DFT results

Calculations on a F_O center in RuZrBa2O6 (I4/mmm) (1 in every 18 substituted) with PBEsol+DMFT yield a largest screened d-shell local moment in the paramagnetic phase of 1.728 μB and a largest unscreened (instantaneous) d-shell local moment of 2.071 μB. With r²SCAN, we obtain for a (110)-oriented surface of SnGa5Ti4 (P4/m) (d_slab = 17.9 Å) a nearest-neighbor distance averaged over all atoms of 2.668 Å, a slab thickness d between the centres of the outermost atoms of 16.80 Å and a shortest interatomic distance of 2.617 Å. Calculations on CuMgCa (P4/nmm) with vdW-DF3-opt1 yield a density of states within about 0.4 eV of the Fermi energy of 0.594 states/eV per atom. Calculations on a neutral Vac_C center (next to 6 V) in V2Ta3C5 (R-3m) (pure-element reservoirs, 40-atom supercell) with PET-OMat-S (machine-learned potential) yield an E_form of -0.65 eV. Calculations on a (100)-oriented surface of Rh2CeGe2 (I4/mmm) (d_slab = 4.1 Å) with HISS (remark: doubtful) yield a spin polarization around the Fermi energy of -31.93 % and a largest local magnetic moment (spin contribution) of 1.003 μB. With DD-r2SCANH, we obtain for delta-GaSe (P63mc) a theoretical largest E_g near the Fermi energy of 2.199 eV and a theoretical energy gap between occupied and unoccupied states of 2.199 eV. As measured, GaSe (P63mc) has a band gap of 3.5 eV (film, 1 layer, 77 K, scanning tunnelling spectroscopy). Calculations on a (010)-oriented surface of Au3LaGe (Cm) (d_slab = 13.0 Å) with v2-sregTM yield a density of states within about 0.2 eV of the Fermi energy of 0.461 states/eV per atom. Calculations on a (100)-oriented surface of Al2Ir2La (P4/nmm) (d_slab = 8.5 Å) with MS-B86bl (remark: doubtful: it includes the strain energy of another functional's geometry) yield a γ_surf of 1.61 J/m². With r2SCAN+rVV10, we obtain for the (100) surface of LaRhNiGa2 (P4/nmm) (4.3 Å film) a γ_surf of 1.44 J/m². With r²SCAN, we obtain for a C_N center (next to 5 Sc and 1 Ti) in TiSc3N4 (Cmmm) (1 in every 16 substituted) a density of states within about 0.4 eV of the Fermi energy of 0.162 states/eV per atom. With GGA-PBEsol, we obtain for a (110)-oriented surface of AgCoY2 (P4/mmm) (d_slab = 4.7 Å) a γ_surf of 1.02 J/m². With r²SCAN, we obtain for a neutral Ni_Ga center in Ga2NiCo2IrFe2 (P-4m2) (32 atoms/cell) a density of states within about 0.4 eV of the Fermi energy of 0.458 states/eV per atom, a spin polarization around the Fermi energy of -40.04 % and a largest local magnetic moment (spin contribution) of 3.022 μB. Calculations on a (101)-oriented surface of In4AgZr5 (P4/mmm) (d_slab = 9.2 Å) with rev-vdW-DF2 yield a density of states within about 0.2 eV of the Fermi energy of 0.940 states/eV per atom. With HSE, we obtain for Sr2LiSiO4F (P21/m) a unit-cell edge length a of 6.565 Å, a b of 5.415 Å and a unit-cell parameter c of 6.929 Å. With HISS, we obtain for a neutral S_Pb center (next to 6 Se) in Pb6SSe4Te (P1) (36 atoms/cell) a theoretical largest E_g near the Fermi energy of 0.358 eV, a theoretical energy gap between occupied and unoccupied states of 0.277 eV, a net spin magnetization integrated over the cell of 2 μB and a largest local magnetic moment (spin contribution) of 0.693 μB. With TM, we obtain for a N_O center in modified-fluorite ruthenium(IV) oxide (1 in every 32 substituted) a density of states within about 0.4 eV of the Fermi energy of 0.550 states/eV per atom. With r²SCAN, we obtain for a Hf_Nb center in A15 InNb3 (1 in every 24 substituted) a unit-cell edge length a of 5.320 Å, an avg. dopant–NN distance (14 neighbors) of 3.118 Å and a relative change in volume per atom of 0.745 %. With vdW-DF2, we obtain for Al2ZnCu4Ti (P4/mmm) a density of states within about 0.4 eV of the Fermi energy of 0.409 states/eV per atom. With PET-OMAD-S (machine-learned potential), we obtain for Ga2In3P4Sb (R3m) a ΔH_f of -0.17 eV per atom. Calculations on a (110)-oriented surface of ZnAg4Sc5 (P4/mmm) (d_slab = 4.8 Å) with r²SCAN yield a density of states within about 0.2 eV of the Fermi energy of 1.192 states/eV per atom. With r2SCAN+SOC, we obtain for a (111)-oriented surface of GaSc3 (Pm-3m) (d_slab = 10.0 Å) an electron work function of 3.72 eV. Calculations on TeSeF (P-1) with rVV10 yield a unit-cell edge length a of 3.747 Å, a b of 6.056 Å and a unit-cell parameter c of 6.862 Å. Calculations on Zn4Y2Mg (C2/m) with GAM yield an atomic volume of 21.0 A^3/atom. Calculations on Sn5Ge11 (Cm) with r²SCAN yield a density of states within about 0.4 eV of the Fermi energy of 0.069 states/eV per atom.